DFT results

crystal & space group & theory & average volume per atom [Å³ per atom] & expt. \\
\hline
hexagonal hafnium diboride & - & OFR2 & 10 & volume 9.90 Å³/atom (diffraction) \\
ordered YSc0.5In0.5N2 & Cmmm & vdW-DF & 14 & - \\
AuCs2Cl & Cmcm & PET-MAD-S 1.6 (machine-learned potential) & 42 & - \\
ordered HgSe0.2Te0.8 & R3m & r²SCAN & 34 & - \\
MgHfAsP & P2/m & PET-OMat-S (machine-learned potential) & 20 & - \\
In3Al4P4As3 & R3m & HSE & 24 & - \\
ScSeCl & P63mc & MACE-MPA-0+D3(BJ) (machine-learned potential) & 25 & - \\
CuRhIrSi & F-43m & PET-MAD-S 1.6 (machine-learned potential) & 13 & - \\